SrCu2Se4 in I41/a, tetragonal; MACE-MPA-0 (machine-learned potential); formation energy from the elements: -0.60 eV per atom
PbCu3S2Se2 in Fmm2; DFT-PBEsol; mean atomic volume: 20.9 Å^3/atom
Mo3VS2Se6 in Pm, monoclinic, -1.2% biaxial strain in the (001) plane; r2SCAN+D3(BJ); mean atomic volume: 19.2 Å^3/atom
Fe3InSn2 in P6/mmm; MACE-MPA-0 (machine-learned potential) (remark: not the ground state); lowest optical-branch frequency at the BZ center (negative for an imaginary mode): 51.73 1/cm
C14H20CuF12N2O2 in P2/c, monoclinic; HSE06+D3(BJ) (remark: doubtful: the cells may be in different spin or electronic states, so their differences needn't come from the stated change); theoretical bandgap energy: 3.80 eV
MoO3 in Cmcm, orthorhombic; DFT (LDA); mean atomic volume: 11.9 Å^3/atom; vs expt.: MoO3 (Pnma): volume 12.68 Å³/atom (diffraction)
AuAg in P4/nmm, tetragonal; DFT (r2SCAN); D(E) averaged from about 0.2 eV below to about 0.2 eV above E_F: 0.266 states/eV per atom; energy per atom referenced to the P21/m structure: 43.04 meV per atom
rhombohedral V2O3, +1% biaxial strain in the (11-20) plane; DFT (r2SCAN); lattice constant a: 5.001 Å; cell length c: 14.18 Å; density: 4.923 g/cm3; mean distance to the closest neighbouring atom: 1.964 Å; minimum first-shell distance around V: 1.962 Å; d_max from V to its first coordination shell: 2.080 Å; vs expt.: unstrained V2O3 (corundum, R-3c): a = 4.952, c = 14.005 Å (298 K); unstrained V2O3 (rhombohedral, R-3c): density 4.82 g/cm³
NiCoAl2 in P4/mmm, tetragonal; WC; D(E) averaged from about 0.2 eV below to about 0.2 eV above E_F: 0.659 states/eV per atom; average Fermi velocity: 3.835 10⁵ m/s; spin polarization around the Fermi energy: 0.02 %; highest spin moment of any atom: 0.199 Bohr magnetons
Ti4B2SnPb in P2/m, monoclinic; DFT (r2SCAN); D(E) averaged from about 0.2 eV below to about 0.2 eV above E_F: 0.340 states/eV per atom
CuS2C2O6F6 in P-1; PBE0; net magnetization: 0.06 μ_B/atom
BaAuNiF6 in C2, monoclinic; hybrid DFT (HSE06) (remark: doubtful: the cells may be in different spin or electronic states, so their differences needn't come from the stated change); net magnetization: 0.11 μ_B/atom
NiPbCl6 in R-3; DFT (r2SCAN); density: 4.113 g/cm3; mean distance to the closest neighbouring atom: 2.316 Å; lattice constant a: 6.190 Å; cell length c: 17.47 Å; average nearest-neighbor distance at the 2-coordinate Cl site: 2.571 Å
MgSbTe2Cl in C2/m; DFT-PBEsol (remark: doubtful); low-frequency dielectric constant: 24.8
VPd2Au in R-3m, rhombohedral; SCAN (remark: doubtful: it includes the strain energy of another functional's geometry); formation energy from the elements: -0.19 eV per atom
CaO2 in I4/mmm, tetragonal, at 12 GPa; AM05; mean atomic volume: 10.8 Å^3/atom
PdAgCuS4 in Imma, orthorhombic, at 1.5 GPa; PET-MAD-S 1.6 (machine-learned potential); mean atomic volume: 18.3 Å^3/atom
NbRh2Fe in P4/mmm, tetragonal; SevenNet-0 (machine-learned potential); lowest optical-branch frequency at the BZ center (negative for an imaginary mode): 115.6 1/cm
ScCu3P2 in P-3m1; r2SCAN+rVV10+SOC; D(E) averaged from about 0.2 eV below to about 0.2 eV above E_F: 0.080 states/eV per atom
Nb3Al2Mo4 in P-3m1, trigonal, -1.5% uniaxial strain along [1-100]; hybrid DFT (HSE06) (remark: doubtful: the k-mesh, or the interpolation on it, may be too coarse); D(E) averaged from about 0.2 eV below to about 0.2 eV above E_F: 0.425 states/eV per atom
TiMo2Mn in F-43m, cubic; PBEsol+SOC; theoretical bandgap energy: 0.00 eV
Be2Zn2STe3 in Pmm2, orthorhombic; DFT (r2SCAN); mean atomic volume: 23.2 Å^3/atom
beta-BaB2O4, -2% uniaxial strain along [0001]; DFT (LDA); theoretical E_g^dir: 4.840 eV
WCo3 in Pm-3n, cubic; PET-OMat-S (machine-learned potential); bulk modulus B: 235 GPa
B19 MoRh in Pmma, orthorhombic, -1.2% uniaxial strain along [100]; PET-MAD-S 1.6 (machine-learned potential); strain-induced change in total energy: 2.507 meV per atom; longitudinal stress in uniaxial tension (+) or compression (−): -4.626 GPa
Co2Pt2NiAl5 in Amm2, +2.4% uniaxial strain along [010]; hybrid DFT (HSE06); net magnetization: 0.23 μ_B/atom
PtNi7B4 in Cmm2; optB86b-vdW; D(E) averaged from about 0.4 eV below to about 0.4 eV above E_F: 0.637 states/eV per atom
MgTaCo4Ga2 in P4/mmm, tetragonal, +2.25% uniaxial strain along [110], other dimensions held; DFT (r2SCAN); D(E) averaged from about 0.2 eV below to about 0.2 eV above E_F: 0.504 states/eV per atom; spin polarization around the Fermi energy: 39.88 %; highest spin moment of any atom: 0.583 Bohr magnetons; strain-induced change in total energy: 4.681 meV per atom; longitudinal stress in uniaxial tension (+) or compression (−): 5.324 GPa
MgAu5P in P4/mmm; SevenNet-l3i5 (machine-learned potential) (remark: without LO-TO splitting); highest-frequency Γ mode without LO–TO splitting: 243 1/cm
Al5B2P2As5 in R3m, rhombohedral, +3% biaxial strain in the (0001) plane, other dimensions held; DFT-PBEsol (remark: doubtful: the gap is so narrow that the bands may be inverted); electron effective mass m*: 0.25 m0
Fe5Co2 in C2/m, monoclinic, -1.5% uniaxial strain along [010]; MACE-MPA-0 (machine-learned potential); strain-induced change in total energy: 1.513 meV per atom; longitudinal stress in uniaxial tension (+) or compression (−): -2.749 GPa
Mg2Cd3S3Se2 in Imm2, orthorhombic, -0.5% uniaxial strain along [001]; DFT (r2SCAN); electron effective mass m*: 0.19 m0